formula  symmetry  case  experiment  method  remark  ω_max(Γ) [cm^-1]
NiAs-type aluminum arsenide  -  -  AlAs (zinc blende, F-43m): highest zone-centre phonon = 363 cm⁻¹ (Raman)  PBEsol  without LO-TO splitting  383
Hf2S3Se  -  sheet  -  PBE  without LO-TO splitting  311
antiperovskite Sc₃BIn  -  -  -  PET-MAD-S 1.6 (machine-learned potential)  without LO-TO splitting  465
rhombohedral indium gallium phosphide (In₃Ga₄P₇)  #160  -  -  GFN1-xTB (tight binding)  without LO-TO splitting  379
cubic ordered Mg₀.₇₅Zn₀.₂₅O  #221  -1.2% uniaxial strain along [111]  -  PBEsol  without LO-TO splitting  522
TiNiSi  F-43m  -  -  MACE-MPA-0 (machine-learned potential)  without LO-TO splitting  316
GeS2O6  P21/c  -  -  MACE-MPA-0 (machine-learned potential)  without LO-TO splitting  879
orthorhombic potassium thallium aluminum chloride (KTlAl₂Cl₈)  #65  -  -  PBEsol  without LO-TO splitting  388